DFT results

[DFT-PBE] TiTaSi2 (#71): volume = 15.3 Å³ per atom
[PBE+D3] ferruccite (sodium tetrafluoroborate), (001) slab, 13.7 Å thick film (remark: doubtful: it includes the strain energy of another functional's geometry): surface energy = 0.22 J/m^2
[DFT-PBEsol] Zr2TiN3 (#164), (10-10) slab, 5.5 Å thick film: work function φ = 3.61 eV
[DFT-PBEsol] Pb3Cd2Te5 (C2/m): theoretical Eg = 0.00 eV
[PBE0@PBE] GaAlAs2 (#5), (100) slab, 8.1 Å thick film: theoretical Eg = 2.40 eV
[PBE+D3(BJ)] W2Mo2Se6TeS (#156): formation enthalpy = -0.59 eV/atom
[DFT-PBEsol] AuAgHg2 (#25), Pd incorporated on the Au sublattice (PdAu), (001) biaxial strain ε∥ = -1.5% (ordered-cell indexing), 25% Pd: lattice constant a = 3.012 angstrom, b-axis lattice constant = 4.671 angstrom, c-axis lattice parameter = 5.223 angstrom, mean dopant-site bond length (CN = 12) = 2.939 angstrom, relative change in mean atomic volume = -1.710 %
[vdW-DF-cx] TiMoTe4 (Pmn21), sheet, 2 layers: density of states within about 0.2 eV of the Fermi energy = 0.651 states/eV per atom
[DFT-PBEsol] CdHgS2 (#160): lattice constant a = 4.144 angstrom, c-axis lattice parameter = 20.25 angstrom, ρ = 6.237 g/cm3, mean nearest-neighbour distance = 2.529 angstrom, shortest interatomic distance = 2.523 angstrom
[DFT (LDA)] Ta2TiC3 (#71), (001) slab, 4.7 Å thick film: density of states within about 0.2 eV of the Fermi energy = 0.709 states/eV per atom
[HSE06@PBE] GaAl4P3As2 (#44), (100) slab, 4.0 Å thick film: theoretical smallest direct gap = 2.846 eV
[SevenNet-0 (machine-learned potential)] LiGaS2 (lithium thiogallate) (#122), (110) slab, 8.0 Å thick film: surface energy = 0.45 J/m^2
[DFT-r2SCAN] TiGa3 (#221), neutral Ti-on-Ga antisite defect (TiGa), supercell size: 32 atoms: density of states within about 0.4 eV of the Fermi energy = 0.467 states/eV per atom
[DFT-PBEsol] Zr2NbCN2 (#44), (010) slab, 9.1 Å thick film: surface energy = 1.62 J/m^2
[MACE-MPA-0 (machine-learned potential)] TaCuS2 (#186), Hf incorporated on the Ta sublattice (HfTa), sublattice concentration 1/8: substitutional energy = -0.96 eV
[DFT-r2SCAN] rocksalt boron phosphide: density of states within about 0.4 eV of the Fermi energy = 0.309 states/eV per atom
[DFT-PBE] L12 Ni3In, neutral N interstitial (N_i), Ni-rich environment, 32 atoms per supercell: energy of formation = -0.75 eV
[DFT-PBEsol] TaNb (Cmmm), (010) surface, 11.6 Å film: theoretical Eg = 0.00 eV
[DFT-PBE] BaCaTi2O6 (#25), Sr incorporated on the Ca sublattice (SrCa), sublattice concentration 1/4: substitutional energy = -0.12 eV
[RPBE] ZrSSe (#74), (110) slab, 8.0 Å thick film: theoretical smallest direct gap = 0.510 eV
[DFT-PBE] InHF2 (P4/mmm), Ti substituting for In, 1 in 8 (remark: doubtful): substitutional energy = -2.97 eV
[MACE-MPA-0 (machine-learned potential)] Ti2GeSi3 (#5): formation enthalpy = -0.50 eV/atom
[DFT (LDA)] Cd3F2Br4 (#139): formation enthalpy = -1.37 eV/atom
[DFT-PBEsol] HfNi2GaAs (#107), (100) slab, 3.8 Å thick film: work function φ = 3.97 eV
[DFT-PBEsol] Be2CdZnTe3Se (Cm): formation enthalpy = -0.43 eV/atom
[DFT-r2SCAN] zincblende cadmium sulfide, (110) slab, 12.4 Å thick film: E_vac − E_VBM = 6.25 eV; vs measured: CdS (phase not stated): ionisation energy = 6.7 eV (single crystal, (110) face, 1x1 surface)
[DFT-PBEsol] NiAs-type nickel(II) telluride, neutral B interstitial (B_i), 32-atom simulation cell, +0.5% equibiaxial strain parallel to (0001): density of states within about 0.4 eV of the Fermi energy = 0.598 states/eV per atom
[DFT (LDA)] CoCu (#164), (10-10) slab, 4.3 Å thick film: total magnetic moment per atom = 0.85 μB/atom
[DFT-r2SCAN] Ti3Co3Ge2Si (#143), neutral Ti vacancy (VTi), supercell size: 27 atoms: density of states within about 0.4 eV of the Fermi energy = 0.643 states/eV per atom
[DFT (LDA)] TiNbSi4 (F222): density of states within about 0.2 eV of the Fermi energy = 0.256 states/eV per atom
[SevenNet-l3i5 (machine-learned potential)] Nb (niobium): volume = 18.3 Å³ per atom; vs measured: volume = 18.07 Å³/atom (diffraction)
[revPBE] wurtzite GaP (P63mc), (10-10) surface, 6.7 Å film: electron affinity (EA) = 3.56 eV; vs measured: GaP (cubic, F-43m): electron affinity = 4 eV